[MACE-MPA-0 (machine-learned potential)] Co₃Rh [Cmmm, #65]: volume = 12.0 Å³/atom
[MACE-MPA-0 (machine-learned potential)] LaGdO2Te [P3m1]: lowest optical phonon at the zone centre (negative if imaginary) = 90.86 cm⁻¹
[PW91] RuCoNiSi6 [Imm2] (remark: doubtful: it includes the strain energy of another functional's geometry): formation energy = -0.36 eV/atom
[PBE+D3(BJ)] Al₂AsP [R3m, #160] (remark: doubtful: it includes the strain energy of another functional's geometry): energy relative to the P3m1 order with 17% unlike pairs = 0.071 meV/atom
[PET-OMAD-S (machine-learned potential)] GeSi₃O₈ [C2/m, #12], +1% isotropic strain within the (100) plane: energy relative to the unstrained cell = 2.824 meV/atom, mean in-plane stress, positive in tension = 5.378 GPa
[GGA-PBE] Al₄Sb₃As [P4̄3m, #215]: mean electron effective mass = 0.17 m_e
[GGA-PBEsol] ZrPbO₂Se [P4/mmm, #123]: lattice constant a = 4.141 Å, lattice constant c = 5.426 Å, density = 7.307 g/cm³, mean distance to the nearest neighbour = 2.370 Å, shortest distance from Se to its first shell of neighbours = 2.713 Å, longest distance from Se to its first shell of neighbours = 2.928 Å
[rev-vdW-DF2] Al₆Cu₂Ru [I4/mmm, #139], under 4.5 GPa: density of states within about 0.2 eV of the Fermi level = 0.415 states/eV per atom
[GGA-PBE] ZrGeO4 [I41/a], +2.4% biaxial strain in the (110) plane: calculated smallest direct gap = 3.841 eV
[GGA-PBEsol] A15 V3Ge [Pm-3n]: density of states within about 0.2 eV of the Fermi level = 1.540 states/eV per atom
[PET-OMAD-S (machine-learned potential)] Ta₄BC [I422, #97]: volume = 13.0 Å³/atom
[PET-OMat-S (machine-learned potential)] Zn₃HgS₄ [P3m1, #156], -0.75% isotropic strain within the (0001) plane: energy relative to the unstrained cell = 0.907 meV/atom, mean in-plane stress, positive in tension = -0.906 GPa
[LDA] SiC [P6̄m2, #187] (remark: without LO-TO splitting): highest zone-center phonon frequency = 1027 cm-1; vs measured: SiC (3-layer polytype, F-43m): highest zone-centre phonon = 795 cm⁻¹ (Raman)
[r²SCAN] Al₃Ni [R3̄m, #166], [0001] axis strained uniaxially by +1.5%: density of states within about 0.2 eV of the Fermi level = 0.308 states/eV per atom, mean Fermi velocity = 7.124 10⁵ m/s, energy relative to the unstrained cell = 1.522 meV/atom, uniaxial stress, positive in tension = 2.330 GPa
[LDA] In6WO12 [R-3], +1.5% biaxial strain in the (0001) plane: mean electron effective mass = 0.24 m_e
[GGA-PBE] SnGeSeTe [P4mm, #99]: lowest optical phonon at the zone centre (negative if imaginary) = 38.00 cm⁻¹
[SevenNet-0 (machine-learned potential)] PbGeCO [P3m1, #156]: volume = 18.8 Å³/atom
[HSE06@PBE] NaLaZr2O6 [Cm]: calculated band gap = 5.41 eV
[r²SCAN] HgCd₅Se₃Te₃ [Cm, #8], [100] axis strained uniaxially by +0.5%: calculated band gap = 0.30 eV
[GGA-PBE] ZnGaAlO₄ [R3m, #160]: volume = 10.7 Å³/atom
[r²SCAN] Zn₄Se₃Te [P3m1, #156]: mean electron effective mass = 0.13 m_e
[LDA] MoS2 [P21/m]: volume = 17.0 Å³/atom; vs measured: MoS2 (R3m): volume = 17.73 Å³/atom (diffraction)
[GGA-PBEsol] HfSe₂ [Pa3̄, #205] (remark: doubtful: it includes the strain energy of another functional's geometry): energy relative to the octahedral (1T) structure = 302.7 meV/atom
[GGA-PBE] WGeSi [I4mm, #107]: volume = 14.5 Å³/atom
[LDA] Pb₂InAg [P6̄m2, #187]: lowest optical phonon at the zone centre (negative if imaginary) = 34.30 cm⁻¹
[r²SCAN] beta-Zr₂N₂S, uniaxial strain ∥ [11̄00]: +3%, transverse dimensions constant: lowest optical phonon at the zone centre (negative if imaginary) = 61.93 cm⁻¹, mean electronic relative permittivity = 8.526, long-wavelength refractive index (mean over directions) = 2.920
[GGA-PBE] SnSi3O8 [Cmmm], +1% biaxial strain in the (001) plane: calculated band gap = 2.95 eV
[GFN1-xTB (tight binding)] GeSi₂N₄ [Pm, #6], [001] axis strained uniaxially by -1%: volume = 11.8 Å³/atom
[SevenNet-0 (machine-learned potential)] Ti₂HfN₃ [I4/mmm, #139]: bulk modulus = 288 GPa
[SevenNet-0 (machine-learned potential)] NbNi [P-6m2]: lowest optical phonon at the zone centre (negative if imaginary) = 114.8 cm⁻¹
[revPBE] MoWS₄, two-dimensional crystal, biaxial strain ε_∥ = +1.5%: ionization energy = 5.62 eV
[SevenNet-l3i5 (machine-learned potential)] Pt₂BaSe₃ [P4₁2₁2, #92]: volume = 27.7 Å³/atom